compound	symmetry	system	method	remark	result	experiment
orthorhombic O5 Ta2	Pmmn	-	DFT (PBEsol)	-	hole effective mass (harmonic mean over directions) 2.165 mₑ	-
tetragonal O4 P1 Y1	I41/amd	same cell size and shape as YAsO4	DFT (r2SCAN)	-	theoretical electronic band gap 5.96 eV	unstrained O4 P1 Y1 (I41/amd): optical gap 8.55 eV (powder, 7 K, exciton peak in VUV luminescence excitation spectrum)
tetragonal Br4 K2 Pd1	P4/mmm	-	DFT (PBEsol)	doubtful	average ε∞ 3.191; isotropically averaged refractive index n(λ → ∞) 1.786	-
rhombohedral Cr1 Fe1 La2 O6	R-3	-	r2SCAN+rVV10	doubtful	electronic density of states near the Fermi level (within about 0.2 eV) 1.238 states/eV per atom	-